At the optB88-vdW level, ordered Zr0.25Ti0.75O2 [#21] shows a theoretical width of the largest electronic gap close to E_F of 2.218 eV and a theoretical gap between the highest occupied and lowest unoccupied levels of 2.218 eV.
At the PBE level, ordered In0.5GaAl0.5O3 [#146] shows a theoretical width of the largest electronic gap close to E_F of 2.943 eV and a theoretical gap between the highest occupied and lowest unoccupied levels of 2.943 eV.
According to HSEsol, MgCd3Zn2O6 [P3m1] has a theoretical width of the largest electronic gap close to E_F of 1.334 eV and a theoretical gap between the highest occupied and lowest unoccupied levels of 1.334 eV.
At the SCAN level, Sn2GeSeTe2 [#8] shows a theoretical width of the largest electronic gap close to E_F of 0.402 eV and a theoretical gap between the highest occupied and lowest unoccupied levels of 0.402 eV.
At the HSE06 level, phosphorus substituting for selenium (next to 3 Hf) in ordered Hf0.5Ti0.5SSe [#156] (1 in every 8 substituted) shows a theoretical width of the largest electronic gap close to E_F of 0.380 eV and a theoretical gap between the highest occupied and lowest unoccupied levels of 0.000 eV.
According to HSE06@PBE, sulfur substituting for oxygen in ZnO [#216] (1 in every 16 substituted) has a theoretical width of the largest electronic gap close to E_F of 2.241 eV and a theoretical gap between the highest occupied and lowest unoccupied levels of 2.241 eV. Measurements on undoped ZnO (zinc blende, F-43m) find a band gap of 3.27 eV.
According to HSE06@PBE, Ga2AlN3 [#156] has a theoretical width of the largest electronic gap close to E_F of 3.704 eV and a theoretical gap between the highest occupied and lowest unoccupied levels of 3.704 eV. When Ga2AlN3 (alloy, P63mc) is measured, the band gap is 4.09 eV (film, photoluminescence peak).
At the HSE06 level, ordered Mg0.25Cd0.5Zn0.25S [#156] shows a theoretical width of the largest electronic gap close to E_F of 2.635 eV and a theoretical gap between the highest occupied and lowest unoccupied levels of 2.635 eV.
According to HSE06, phosphorus substituting for selenium (site 4 of 4) in ordered In0.25Ga0.75Se [#156] (1 in every 16 substituted) has a theoretical width of the largest electronic gap close to E_F of 0.980 eV and a theoretical gap between the highest occupied and lowest unoccupied levels of 0.000 eV.
According to PBEsol, bismuth substituting for zirconium in Ba2ZrSnO6 [#123] (1 in every 4 substituted) (remark: doubtful) has a theoretical width of the largest electronic gap close to E_F of 0.822 eV. Measurements on undoped BaZr0.5Sn0.5O3 (alloy, Pm-3m) find a band gap of 4.2 eV (UV-vis diffuse reflectance at room temperature).
According to HSE06@PBE, AlBN2 [#8] (biaxially strained by -0.5% in the ordered crystal's own (001) plane) has a theoretical width of the largest electronic gap close to E_F of 3.553 eV and a theoretical gap between the highest occupied and lowest unoccupied levels of 3.553 eV.
At the TPSS level, HfSnO4 [Cmmm] shows a theoretical width of the largest electronic gap close to E_F of 2.260 eV and a theoretical gap between the highest occupied and lowest unoccupied levels of 2.260 eV.
According to mBJ, ordered Ge0.625Si0.375 [#8] has a theoretical width of the largest electronic gap close to E_F of 1.143 eV and a theoretical gap between the highest occupied and lowest unoccupied levels of 1.143 eV.
At the PBE0@PBE level, monoclinic LaTaO4 [P21/c] shows a theoretical width of the largest electronic gap close to E_F of 6.028 eV and a theoretical gap between the highest occupied and lowest unoccupied levels of 6.028 eV.
According to r2SCAN, ruthenium substituting for indium (site 4 of 6) in In3P2As [#8] (5.56% Ru-doped) has a theoretical width of the largest electronic gap close to E_F of 0.386 eV and a theoretical gap between the highest occupied and lowest unoccupied levels of 0.000 eV.
According to PBE+D3, Cd substituting for Ga in GaAlAsSb [Pmm2] (1 in 8) has a theoretical width of the largest electronic gap close to E_F of 0.276 eV and a theoretical gap between the highest occupied and lowest unoccupied levels of 0.000 eV.
According to optB88-vdW, BiTeCl [#186] has a theoretical width of the largest electronic gap close to E_F of 1.095 eV and a theoretical gap between the highest occupied and lowest unoccupied levels of 1.095 eV. Measurements on BiTeCl (P63mc) find a band gap of 0.7 eV (polar hexagonal layered, optical spectroscopy).
According to HSE06@PBE, alpha-cristobalite SiO2 [#92] has a theoretical width of the largest electronic gap close to E_F of 7.639 eV and a theoretical gap between the highest occupied and lowest unoccupied levels of 7.639 eV. Experimentally, SiO2 (amorphous, fused silica) has a band gap of 9.0 eV (298 K).
At the LDA level, O substituting for F in BaZnAsF [P4/nmm] (12.5% O) shows a theoretical width of the largest electronic gap close to E_F of 0.469 eV and a theoretical gap between the highest occupied and lowest unoccupied levels of 0.000 eV.
At the HSE06 level, neutral hydrogen in an interstitial position in SnO [#31] (biaxial ε_∥ = +2.4% on (010), 32 atoms/cell) shows a theoretical width of the largest electronic gap close to E_F of 1.051 eV, a theoretical gap between the highest occupied and lowest unoccupied levels of 0.636 eV, a total magnetic moment per cell of 1 Bohr magnetons and a largest single-site spin moment (m_max) of 0.065 Bohr magnetons. As measured, undoped SnO (P4/nmm) has a band gap of 0.7 eV (indirect, approximate).
At the r2SCAN level, a neutral vacant phosphorus site in Ca3PI3 [#214] (28-site supercell) shows a theoretical width of the largest electronic gap close to E_F of 1.313 eV and a theoretical gap between the highest occupied and lowest unoccupied levels of 0.000 eV.
According to PBE+D3(BJ), chlorine substituting for selenium in WSSe [#164] (1 in every 8 substituted) has a theoretical width of the largest electronic gap close to E_F of 0.316 eV and a theoretical gap between the highest occupied and lowest unoccupied levels of 0.000 eV. Experiment gives WSSe (P3m1) an optical gap of 1.9 eV (film, 1 layer, 0 K, photoluminescence).
At the PBE level, ordered Y3Sc0.5In0.5N4 [#12] shows a theoretical width of the largest electronic gap close to E_F of 0.549 eV and a theoretical gap between the highest occupied and lowest unoccupied levels of 0.549 eV.
According to PBE, a neutral carbon interstitial in TiSiC2 [#186] (32-site supercell) has a theoretical width of the largest electronic gap close to E_F of 0.439 eV and a theoretical gap between the highest occupied and lowest unoccupied levels of 0.439 eV.